DFT results

Si6B7P7H36 (P2); DFT-r2SCAN; atomic volume 24.4 Å³ per atom
Nb3YO6 (P1); DFT-r2SCAN; atomic volume 13.1 Å³ per atom
zinc-blende BP (F-43m); DFT-r2SCAN; atomic volume 11.7 Å³ per atom [lab value: volume 11.77 Å³/atom (diffraction)]
Ba3Mn2O8 (R-3m); r2SCAN+U; atomic volume 15.6 Å³ per atom [lab value: volume 15.53 Å³/atom (295 K, diffraction)]
Ta2Zr3Nd (P2_1/m); DFT-r2SCAN; atomic volume 23.5 Å³ per atom
MoO (R3m); DFT-r2SCAN; atomic volume 11.5 Å³ per atom
CoSiTe4 (P2_1); r2SCAN+rVV10; atomic volume 24.6 Å³ per atom
CrBiGeO5 (C2/c); r2SCAN+U+rVV10; atomic volume 12.2 Å³ per atom